Calculated properties

According to r²SCAN+U, LiFeF4 [P2/c] has a theoretical density of 3.60 g cm⁻³ and an energy relative to competing phases of 6 meV/atom.

At the RPBE level, the Pd-Bi compound PdBi<sub>2</sub> [Pnnm, no. 58] (compare: structure) shows a V<sub>0</sub> (RPBE) of 28.24 Å³ per atom and a RPBE enthalpy of formation ΔH<sub>f</sub> at 0 K of -0.187 eV atom⁻¹. Measurements on PdBi2 (I4/mmm) find a volume of 24.46 Å³/atom (diffraction).

According to r²SCAN, the radium oxide RaO<sub>2</sub> [I4/mmm, no. 139] has a total magnetic moment per atom of 0.00 Bohr magnetons per atom.

According to r²SCAN, BaPbSiO<sub>6</sub>Se [P1, no. 1] has a mean atomic volume of 16.6 Å³ per atom.

At the r²SCAN level, CdCs<sub>2</sub>GeI<sub>6</sub> [Amm2, no. 38] shows an E<sub>f</sub> of -1.03 eV atom⁻¹.

At the r²SCAN level, the copper nickel oxide CuNi<sub>4</sub>O<sub>5</sub> [C2, no. 5] shows an E<sub>f</sub> of -1.07 eV atom⁻¹.

According to r²SCAN+U, the nickel palladium oxide Ni<sub>3</sub>PdO<sub>4</sub> [R-3m, no. 166] has a highest magnetic moment on any atom of 1.66 μ_B and a magnetization of 0.00 T.

According to r²SCAN, the lanthanum cobalt tin antimonide La<sub>3</sub>Co<sub>2</sub>Sn<sub>4</sub>Sb<sub>3</sub> [Cmmm, no. 65] has an E<sub>f</sub> of -0.62 eV atom⁻¹.